We ran PBE on ErPtFeGe2 (P21/m) and found that its unit-cell parameter a is 3.908 Å, its cell parameter along the b axis is 3.909 Å, its unit-cell parameter c is 11.42 Å and its lattice parameter β (conventional cell) is 90.40 deg.

When KRbMn2O3 (R-3m) is calculated with vdW-DF-C09 (remark: not the ground state), the magnetic moment per atom is 1.11 μB per atom.

We ran PET-MAD-S 1.6 (machine-learned potential) on wurtzite magnesium telluride (P63mc) and found that its V/N is 33.8 A^3/atom. Experimentally, MgTe (P63mc) has a volume of 32.42 Å³/atom (diffraction).

When GeSiO4 (F-43m) is calculated with revPBE (remark: doubtful), the hole effective mass (harmonic mean over directions) is 1.583 m0.

When ordered Ga0.5Al0.5Sb (P3m1) (+1.5% [1-100] uniaxial strain, lateral dimensions fixed) is calculated with PET-OMat-S+D3(BJ) (machine-learned potential), the lowest zone-centre optic mode frequency (negative when imaginary) is 42.12 cm⁻¹.

When TiNb3Li4 (Im-3m) (biaxially strained by -3% in the (111) plane, cell otherwise fixed) is calculated with MACE-MPA-0 (machine-learned potential), the strain energy is 13.84 meV/atom and the ⟨σ∥⟩ (tension positive) is -5.229 GPa.

When TiVO4 (Pc) is calculated with PBEsol, the V/N is 10.1 A^3/atom.

When rutile MgF2 (P42/mnm) (at 7.5 GPa) is calculated with GLLB-SC, the calculated minimum direct energy gap is 13.18 eV. In the lab, MgF2 (P42/mnm) at ambient pressure shows a band gap of 12.2 eV.

When Nb4V2BC4 (C2/m) is calculated with PBE, the V/N is 11.8 A^3/atom.

We ran revPBE+SOC on CrNbS4 (P-6m2) (remark: doubtful) and found that its DOS near EF (about ±0.2 eV) is 0.477 states/eV per atom.

When HgZnSeTe (R3m) (lattice parameters set to CdZnSeTe values) is calculated with PBE, the lowest zone-centre optic mode frequency (negative when imaginary) is 21.63 cm⁻¹.

When TaTiN2 (P-6) (lattice parameters set to TaVN2 values) is calculated with PW91, the DOS near EF (about ±0.4 eV) is 0.350 states/eV per atom.

When CaAl2SnO6 (R-3) (at 3 GPa) is calculated with PBE0@PBE, the calculated minimum direct energy gap is 6.835 eV.

We ran MACE-MPA-0 (machine-learned potential) on akimotoite (magnesium metasilicate) (biaxial ε∥ = -1.5%, (0001) plane) (remark: without LO-TO splitting) and found that its highest phonon wavenumber at q = 0 (without LO–TO splitting) is 769 cm⁻¹. Experimentally, unstrained MgSiO3 (R-3) has a highest zone-centre phonon of 802 cm⁻¹ (powder, 293 K, Raman spectroscopy).

When LaTiO2Se (P4/mmm) is calculated with PBEsol (remark: without LO-TO splitting), the highest phonon wavenumber at q = 0 (without LO–TO splitting) is 407 cm⁻¹.

When a 2D sheet of tin monoxide is calculated with PBEsol, the VBM depth below vacuum is 5.51 eV.